Formula	Symmetry	experiment	Functional	Mean atomic volume [A^3/atom]
tetragonal RbCuC2	P4/mmm	volume 24.47 Å³/atom (diffraction)	SCAN	24.5